Calculated properties

Formula & Space group & System & Functional & Mean atomic volume [A^3/atom] & observed \\
\hline
Pb1 S1 Se1 Zn1 & P3m1 & - & DFT (LDA) & 27.4 & - \\
NbN & Fm-3m & - & TPSS & 11.1 & volume 10.47 Å³/atom (diffraction) \\
beta-quartz GeO$_{2}$ & - & at 8 gigapascals & DFT-PBEsol & 15.0 & GeO2 (P42/mnm) at ambient pressure: volume 9.26 Å³/atom (diffraction) \\
trigonal Te & P3121 & - & DFT-PBEsol & 32.0 & volume 33.94 Å³/atom (diffraction) \\
Mg1 O2 Zn1 & P4/mmm & ε_[110] = -2.4%, uniaxial & vdW-DF-cx & 9.7 & - \\
Al2 S1 Se1 & Cm & - & PBE+D3(BJ) & 23.0 & - \\
TaNb2N3 & C2/m & at 10 GPa & DFT-r2SCAN & 10.5 & - \\
Cr2 Fe2 Ti1 Zr1 & Amm2 & - & PET-OMat-S (machine-learned potential) & 13.7 & - \\
Ge1 N2 Zn1 & P3m1 & - & r²SCAN+D3(BJ) & 11.5 & Ge1 N2 Zn1 (Pna21): volume 11.40 Å³/atom (diffraction) \\
O6 Pb2 Sn1 Ti1 & Pmm2 & - & DFT-PBEsol & 13.5 & - \\
Fe1 H2 Mn1 O4 & Pmc2$_{1}$ & ε_[010] = -0.5%, uniaxial & PET-OMat-S (machine-learned potential) & 8.9 & - \\
PdPtGeSi & Pm & -3.6% uniaxial strain along [001] & DFT-r2SCAN & 15.5 & - \\